First-principles data

Task: estimate the r2SCAN meta-GGA result for LiB3O5 (P21) (temperature: 300).
Answer: c-axis phonon thermal conductivity κ_ph at room temperature (Boltzmann transport equation, r²SCAN meta-GGA) 3.42 W m⁻¹ K⁻¹
Experimentally, LiB3O5 (Pna21) has a thermal conductivity of 3.5 W/(m K) (single crystal).

Task: estimate the r2SCAN meta-GGA result for AuPd2Zn4AgO8 (Pmmm) (temperature: 300).
Answer: c-axis phonon thermal conductivity κ_ph at room temperature (Boltzmann transport equation, r²SCAN meta-GGA) 6.41 W m⁻¹ K⁻¹

Q: What does r2SCAN meta-GGA give for Ta3BiSe6 (P6_3/mcm) (temperature: 300)?
A: The c-axis phonon thermal conductivity κ_ph at room temperature (Boltzmann transport equation, r²SCAN meta-GGA) is 1.56 W m⁻¹ K⁻¹.

Q: What does r2SCAN meta-GGA give for chalcopyrite-type LiPN2 (temperature: 300, grain: 20)?
A: The c-axis phonon thermal conductivity κ_ph at room temperature (Boltzmann transport equation, r²SCAN meta-GGA) is 50.75 W m⁻¹ K⁻¹.

Task: estimate the r2SCAN meta-GGA result for scheelite-type hafnium germanate (temperature: 300).
Answer: c-axis phonon thermal conductivity κ_ph at room temperature (Boltzmann transport equation, r²SCAN meta-GGA) 9.65 W m⁻¹ K⁻¹ and phonon thermal conductivity divided by linear expansion coefficient at room temperature from r2SCAN 2.63 MW/m

Task: estimate the r2SCAN+rVV10 result for AlBe2CuTe4 (I-42m) (temperature: 300).
Answer: c-axis phonon thermal conductivity κ_ph at room temperature (Boltzmann transport equation, r²SCAN meta-GGA) 17.80 W m⁻¹ K⁻¹

Q: What does r2SCAN+rVV10 give for Ge2TeSe (R3m) (temperature: 300)?
A: The c-axis phonon thermal conductivity κ_ph at room temperature (Boltzmann transport equation, r²SCAN meta-GGA) is 1.37 W m⁻¹ K⁻¹.
In the lab, Ge2TeSe (alloy, R3m) shows a thermal conductivity of 1 W/(m K) (300 K, less the electrons' part).

Task: estimate the r2SCAN meta-GGA result for TiPd3O8 (Pm) (temperature: 300).
Answer: c-axis phonon thermal conductivity κ_ph at room temperature (Boltzmann transport equation, r²SCAN meta-GGA) 10.26 W m⁻¹ K⁻¹

Task: estimate the r2SCAN meta-GGA result for AlBe2CuO4 (P-3m1) (temperature: 300).
Answer: c-axis phonon thermal conductivity κ_ph at room temperature (Boltzmann transport equation, r²SCAN meta-GGA) 56.56 W m⁻¹ K⁻¹

Q: What does r2SCAN meta-GGA give for gallium antimonate (I4_1md) (temperature: 300)?
A: The c-axis phonon thermal conductivity κ_ph at room temperature (Boltzmann transport equation, r²SCAN meta-GGA) is 27.82 W m⁻¹ K⁻¹.

Task: estimate the r2SCAN meta-GGA result for AlCl3 (R-3c) (temperature: 300).
Answer: c-axis phonon thermal conductivity κ_ph at room temperature (Boltzmann transport equation, r²SCAN meta-GGA) 6.15 W m⁻¹ K⁻¹ and relative increase in r²SCAN κ_lat at room temperature on removing phonon-isotope scattering 1.3 %

Q: What does r2SCAN meta-GGA give for MgO (Fm-3m) (temperature: 300, grain: 20)?
A: The c-axis phonon thermal conductivity κ_ph at room temperature (Boltzmann transport equation, r²SCAN meta-GGA) is 57.99 W m⁻¹ K⁻¹.
Experimentally, it has a thermal conductivity of 36 W/(m K) (approximate value).

Task: estimate the r2SCAN meta-GGA result for BaSnGeSbAs (P42) (temperature: 300).
Answer: c-axis phonon thermal conductivity κ_ph at room temperature (Boltzmann transport equation, r²SCAN meta-GGA) 0.43 W m⁻¹ K⁻¹

Q: What does r2SCAN meta-GGA give for PtZnTeO6 (P4_2nm) (temperature: 300)?
A: The c-axis phonon thermal conductivity κ_ph at room temperature (Boltzmann transport equation, r²SCAN meta-GGA) is 19.81 W m⁻¹ K⁻¹.

Q: What does r2SCAN meta-GGA give for Be7SiN6 (Pmm2) (temperature: 300)?
A: The c-axis phonon thermal conductivity κ_ph at room temperature (Boltzmann transport equation, r²SCAN meta-GGA) is 25.98 W m⁻¹ K⁻¹.

Q: What does r2SCAN meta-GGA give for AlZnRb2As2Br (I-4m2) (temperature: 300)?
A: The c-axis phonon thermal conductivity κ_ph at room temperature (Boltzmann transport equation, r²SCAN meta-GGA) is 0.54 W m⁻¹ K⁻¹.